We ran DFT-r2SCAN on Nb2 Si4 Ti1 V1 (Pmm2, no. 25) (+2.4% axial strain along [100] at fixed cross-section) and found that its electronic DOS in a window of about ±0.2 eV centered on the Fermi energy is 0.477 states/eV per atom.
We ran PET-OMat-S (machine-learned potential) on B4 Cr1 Mo2 Ti1 (Amm2, no. 38) ((100) in-plane biaxial strain of -2%) and found that its strain energy per atom is 13.95 meV per atom and its average in-plane normal stress (+ tensile, − compressive) is -11.85 GPa.
We ran PET-OMAD-S (machine-learned potential) on HfO2 (Pca21) (+0.75% biaxial strain in the (001) plane) and found that its strain energy per atom is 1.785 meV per atom and its average in-plane normal stress (+ tensile, − compressive) is 3.446 GPa.
When B1 In1 N1 P1 (P6̄m2, no. 187) is calculated with PET-OMAD-S+D3(BJ) (machine-learned potential), the VRH shear modulus G is 34.02 GPa, the Young's modulus (Voigt–Reuss–Hill average) is 90.02 GPa, the C11 is 341.9 GPa, the C12 is 196.1 GPa, the C13 is 17.13 GPa and the C33 is 39.69 GPa.
We ran DFT-PBE on Cs₂SnI₆ double perovskite and found that its cell volume per atom is 46.9 Å³ per atom. In the lab, it shows a volume of 43.67 Å³/atom (293 K, diffraction).
We ran rev-vdW-DF2 on W2O5 (Cmmm) (+0.5% biaxial strain in the (001) plane) and found that its electronic DOS in a window of about ±0.2 eV centered on the Fermi energy is 0.268 states/eV per atom, its strain energy per atom is 0.924 meV per atom and its average in-plane normal stress (+ tensile, − compressive) is 2.591 GPa.
When InSe (I4/mcm) is calculated with DFT-PBEsol, the C44 is 11.50 GPa, the νH is 0.284, the longitudinal wave velocity of the polycrystalline aggregate is 2.834 km/s, the polycrystalline transverse sound velocity is 1.556 km/s and the Debye temperature ΘD from the average sound velocity is 173.3 K. In the lab, InSe (hexagonal) shows a Debye temperature of 190 K.
We ran DFT (LDA) on ordered Hg₀.₂₅Mg₀.₇₅S₀.₇₅Se₀.₂₅ (P3m1, no. 156) (remark: doubtful: it includes the strain energy of another functional's geometry) and found that its formation energy from the elements is -1.12 eV per atom.
When AgAl (P-6m2) (+2.4% uniaxial strain along [0001]) is calculated with DFT-PBE (remark: doubtful), the electronic DOS in a window of about ±0.2 eV centered on the Fermi energy is 0.270 states/eV per atom and the strain energy per atom is 4.000 meV per atom.
We ran PET-OMAD-S (machine-learned potential) on ordered Mg₀.₅Cd₀.₅SnO₃ (Pmn2₁, no. 31) and found that its cell volume per atom is 11.6 Å³ per atom.
When S1 Se1 Sn1 Zn1 (P6̄m2, no. 187) is calculated with TPSS (remark: doubtful: it includes the strain energy of another functional's geometry), the formation energy from the elements is -0.35 eV per atom.
When Ti3Hf2C2N3 (I4/mmm) (+0.8% biaxial strain in the (001) plane) is calculated with LAK, the cell volume per atom is 11.2 Å³ per atom.
We ran mBJ on Ge3 N8 Si2 Zr1 (Pm, no. 6) and found that its theoretical minimum direct energy gap is 3.267 eV.
When Mn1 Rb1 Sb1 (P4/nmm, no. 129) is calculated with DFT-PBEsol, the volumetric mass density is 4.909 g cm⁻³, the average nearest-neighbor distance is 2.999 Å, the a is 4.562 Å, the unit-cell parameter c is 8.522 Å and the Rb-site bond length averaged over the 18 nearest neighbours is 4.027 Å. Measurements on it find a = 4.717 Å (powder, 9.9 K, neutron diffraction).
When C1 Fe1 O3 (R3̄c, no. 167) (at the lattice parameters of CoCO₃) is calculated with DFT-PBE, the electronic DOS in a window of about ±0.2 eV centered on the Fermi energy is 0.814 states/eV per atom, the DOS spin polarization near EF is -100 % and the largest on-site spin moment is 3.576 μ_B. Measurements on unstrained C1 Fe1 O3 (calcite type, R-3c) find an ordered moment of 5 μB (for Fe, neutron diffraction).
When Ga4SbAs3 (P-43m) is calculated with GFN1-xTB (tight binding), the estimated Vickers hardness (empirical correlation) is 3.806 GPa, the longitudinal wave velocity of the polycrystalline aggregate is 4.205 km/s, the polycrystalline transverse sound velocity is 2.218 km/s and the Debye temperature ΘD from the average sound velocity is 251.4 K.